Computed values

With HISS, we obtain for B4P2BiSb (P-4m2) a volume of 14.7 A^3/atom.
With LDA, we obtain for titanium monoarsenide (P-6m2) ((0001) plane strained biaxially by -1%) a volume of 16.4 A^3/atom.
With MACE-MPA-0 (machine-learned potential), we obtain for TaNbCo6Al4 (I4/mmm) a volume of 12.6 A^3/atom.
Calculations on the titanium tantalum carbide TiTaC (P21/m) with r²SCAN yield a volume of 13.5 A^3/atom.
Calculations on the cobalt bismuth oxide CoBi2O6 (P-31m) (+2.4% axial strain in the [0001] direction) with SevenNet-l3i5 (machine-learned potential) yield a volume of 13.6 A^3/atom.
In the lab, ZnS (F-43m) shows a volume of 20.51 Å³/atom (diffraction). With WC, we obtain for zinc-blende ZnS a volume of 19.2 A^3/atom.
Calculations on EuLiSF (P4/nmm) with HSE06 yield a volume of 17.4 A^3/atom.
With GGA-PBEsol, we obtain for Sn3C3Pb2 (R3m) a volume of 21.4 A^3/atom.
With r2SCAN+rVV10, we obtain for the cesium gold carbide CsAuC2 (P4/mmm) a volume of 28.8 A^3/atom.
Calculations on the titanium molybdenum aluminum nitride Ti2MoAlN2 (Imm2) (at a pressure of 4 GPa) with HISS yield a volume of 11.6 A^3/atom.
Calculations on the cesium potassium lead oxide CsKPb2O3 (C2) with r²SCAN yield a volume of 24.7 A^3/atom.
Calculations on MgZnCd2Te4 (Cm) (-1.5% biaxial strain in the (010) plane) with LDA yield a volume of 30.5 A^3/atom.
Calculations on cadmium tin nitride (I-42d) with GGA-PBEsol yield a volume of 15.4 A^3/atom.
Calculations on BeAg2SnTe2Se2 (C2) with HSE06 yield a volume of 27.4 A^3/atom.
With LC-ωPBE, we obtain for LiTlGeF6 (P312) a volume of 16.1 A^3/atom.
With HSE06, we obtain for the magnesium iron oxide MgFe2O3 (C2/m) (remark: not the ground state; doubtful) a volume of 9.8 A^3/atom.